First-principles data

compound & symmetry & case & method & remark & result & experimental value \\
\hline
anatase TiO2 & I4_1/amd & - & HSEsol & - & theoretical electronic band gap 3.51 eV & band gap = 3.3 eV (anatase, powder, UV-vis diffuse reflectance) \\
BaPbTeSe & R3m & +1% [0001] uniaxial strain & RPBE & - & theoretical direct band gap 1.715 eV & - \\
thortveitite-type Mg2P2O7 & - & - & r²SCAN & - & electron effective mass m* 0.47 m_e & - \\
BaZrTe3 & P6_3/mmc & - & PET-OMat-S (machine-learned potential) & - & volume per atom 35.1 Å3/atom & - \\
MnNiAlSn & F-43m & at the lattice parameters of MnNiGaSn & AM05 & - & N(E) within ~0.2 eV of E_F 0.721 states/eV per atom; avg. Fermi velocity v_F 2.872 10⁵ m/s; spin polarization near E_F -63.18 %; highest spin moment of any atom 3.263 Bohr magnetons & - \\
CuCrS2 & R3m & (0001) biaxial strain, ε = +3% & LDA & - & volume per atom 15.9 Å3/atom & unstrained CuCrS2 (R3m): volume = 16.35 Å³/atom (300 K, diffraction) \\
Ba2CuS3 & P-6 & at the lattice parameters of Ba2CuSe3 & GGA-PBEsol & - & magnetization M 0.16 μ_B/atom & - \\
galena (PbS) & Fm-3m & - & LDA (VWN) & - & theoretical electronic band gap 0.29 eV & band gap = 0.4 eV (galena) \\
CsPbBr2I & P4/mmm & (100) biaxial strain, ε_∥ = +1.6%, ε_⊥ = 0 & SCAN & - & theoretical direct band gap 1.616 eV & - \\
Cd4HfSnO8 & P2/m & pressurized to 5 GPa & GGA-PBEsol & doubtful & direction-averaged hole mass m_h (harmonic mean) 1.743 m_e & - \\
Cd2AsCl & R3m & - & WC & - & volume per atom 27.8 Å3/atom & - \\
Ta3SbO10 & Pm & +0.8% [100] uniaxial strain & HSE06@PBE & - & theoretical electronic band gap 3.57 eV & - \\
ordered Mg0.4Cd0.2Zn0.4Se & R3m & - & MACE-MPA-0 (machine-learned potential) & - & arithmetic mean of the Voigt and Reuss shear moduli 18.68 GPa; aggregate Young's modulus Y (VRH) 49.59 GPa; elastic modulus C11 78.11 GPa; elastic modulus C12 35.09 GPa; elastic modulus C13 29.32 GPa; elastic modulus C33 86.61 GPa & - \\
Sc3BSn & Pm-3m & at the lattice parameters of Sc3BPb & GGA-PBE & - & arithmetic mean of the Voigt and Reuss shear moduli 65.71 GPa; aggregate Young's modulus Y (VRH) 153.5 GPa; elastic modulus C11 182.1 GPa; elastic modulus C12 24.38 GPa; elastic modulus C44 58.15 GPa; ν_H 0.168 & - \\
K2Ag2SeTe & P4mm & +2% biaxial strain in the (001) plane & GGA-PBEsol & - & lattice parameter a 4.666 Å; unit-cell parameter c 7.603 Å; density ρ 5.021 g/cm³; average nearest-neighbor distance 3.005 Å; smallest first-neighbour distance of selenium 2.809 Å; distance from Se to its farthest first-shell neighbor 2.809 Å & - \\
Ba2LuNbO6 & Fm-3m & - & GGA-PBE & - & density ρ 7.038 g/cm³; average nearest-neighbor distance 2.224 Å; lattice parameter a 8.447 Å; Lu-site bond length averaged over the 6 nearest neighbours 2.216 Å & - \\
rammelsbergite (NiAs2) & Pnnm & +1.6% biaxial strain in the (001) plane, other dimensions held & GGA-PBEsol & - & theoretical electronic band gap 0.00 eV & unstrained NiAs2 (β, rammelsbergite, marcasite type, Pnnm): band gap = 0.05 eV (ceramic, thermal gap, approximate, from data at 400-500 K, resistivity vs temperature) \\
ordered Mg0.5Zn0.5Se & Pmn2_1 & - & WC & - & volume per atom 24.8 Å3/atom & - \\
IrPdNi2Si4 & Pm & - & GGA-PBEsol & - & enthalpy of formation -0.64 eV/atom & - \\
rocksalt ZrC & - & - & GGA-PBEsol & without LO-TO splitting & ω_max(Γ) 442 1/cm & zone-centre TO phonon = 13 THz (zone-centre optical mode, TO and LO not distinguished) \\
Nb2AsP & Imm2 & -0.5% biaxial strain in the (001) plane & GGA-PBE & - & theoretical electronic band gap 0.00 eV & - \\
BiNbTe4 & P-6m2 & - & LDA & - & N(E) within ~0.2 eV of E_F 0.865 states/eV per atom & - \\
ordered Mg0.5Zn0.5HfO3 & R3 & - & HSE06@PBE & - & theoretical direct band gap 5.748 eV & - \\
ordered W0.5Mo0.5OS & P-6m2 & - & GGA-PBE & - & N(E) within ~0.2 eV of E_F 0.113 states/eV per atom & - \\
Mg3CdZn2Se6 & P3m1 & - & MACE-MPA-0 (machine-learned potential) & - & frequency of the lowest Γ-point optical mode (negative values denote imaginary frequencies) 25.59 1/cm & - \\
ZnTiO2Cl2 & Pmm2 & - & PBEsol0 & - & theoretical electronic band gap 4.20 eV & - \\
Cu2SiO4 & I-42m & - & GGA-PBEsol & not the ground state & magnetization M 0.00 μ_B/atom & - \\
ordered AlP0.6As0.4 & R3m & - & GGA-PBEsol & - & theoretical direct band gap 2.222 eV & - \\
ordered CsCuBr1.5Cl1.5 & Fmm2 & - & PBE+D3(BJ) & - & enthalpy of formation -1.21 eV/atom & - \\
ordered PbS0.5Se0.5 & P4/mmm & - & BLYP & - & volume per atom 30.5 Å3/atom & - \\
W2Co21B6 & Fm-3m & - & GGA-PBE & - & volume per atom 9.8 Å3/atom & volume = 9.97 Å³/atom (diffraction) \\
WZ InP & - & (11-20) biaxial strain, ε = -2% & mBJ & - & electron effective mass m* 0.17 m_e & InP (P63mc): electron mass = 0.078 m_e (nanostructure, along c, magneto-photoluminescence up to 29 T) \\